Within HSE06, CsKMoOF5 (Imm2) is found to have a largest spin moment on one atom of 0.909 μB.
A neutral missing silicon atom (6-fold site) in HfIr6Si4 (P-6m2) (33-atom cell, from the pure elements) was studied in PBEsol, where its formation energy equals 3.27 eV.
Na3AgAu2C6 (C2/m) was studied in PBEsol, where its longitudinal speed of sound in a polycrystal equals 3.999 km/s, its transverse speed of sound in a polycrystal equals 2.184 km/s and its elastic Debye temperature equals 276.9 K.
Within r2SCAN, Cu2Au3Sn (P1) (remark: doubtful: the cells may differ in a second way, such as a distortion that only some of them made, so their differences needn't come from the stated change) is found to have a density of states within about 0.4 eV of the Fermi level of 0.299 states/eV per atom.
A neutral missing nickel atom (site 1 of 2) in CoNi2Cu (I-4m2) (36-atom cell, from the pure elements) was studied in PET-OMat-S (machine-learned potential), where its formation energy equals 1.43 eV.
Ta3W5C3N5 (Pm) was studied in HSE06, where its density of states within about 0.4 eV of the Fermi level equals 0.335 states/eV per atom.
Substitutional zinc on the magnesium site in MgMnSn (P4/nmm) (1 in 8) was studied in LDA (remark: doubtful: it includes the strain energy of another functional's geometry), where its substitution energy equals 0.39 eV.
CsCaHCl2 (P4/mmm) was studied in PET-MAD-S 1.6 (machine-learned potential), where its volume equals 27.6 Å³/atom.
Within HSE06, BaPdP (P6_3/mmc) is found to have a density of states within about 0.2 eV of the Fermi level of 0.300 states/eV per atom.
Within HSE06, a (0001) film of Co2Se3 (about 10 Å thick, with Fe for the outermost Co) (remark: doubtful: a label or description may not fit the structure that was computed) is found to have a largest spin moment on one atom of 1.361 μB.
The (010) surface of Ca3Ni2Ga3 (C2/m) (8.2 Å film) was studied in PBEsol, where its work function equals 2.76 eV.
The (010) facet of Sc2Ga3AlN6 (Cmmm) (19.2 Å film) was studied in HSE06, where its surface energy equals 0.84 J/m2.
Within PBEsol, a neutral missing germanium atom (site 3 of 7) in SnGe (R3m) (42-atom cell, Ge-rich) is found to have a formation energy of 1.28 eV.
Within r2SCAN+rVV10, Cr4AgZnSe8 (F-43m) is found to have a net magnetic moment of 0.81 μB/atom.
The (010) facet of Cs2PdAuO4 (Amm2) (7.8 Å film) was studied in BLYP (remark: doubtful: it includes the strain energy of another functional's geometry), where its surface energy equals 0.17 J/m2.
Within HSE06, cubic perovskite strontium ferrate(IV) is found to have an elastic constant C44 of 116.5 GPa, a largest spin moment on one atom of 3.638 μB, a Poisson's ratio (Hill average) of 0.243, a longitudinal speed of sound in a polycrystal of 7.372 km/s, a transverse speed of sound in a polycrystal of 4.293 km/s and an elastic Debye temperature of 632.2 K. As measured, it has an ordered moment of 2.96 μB (cubic perovskite, single crystal, for Fe, 2 K, single-crystal neutron diffraction).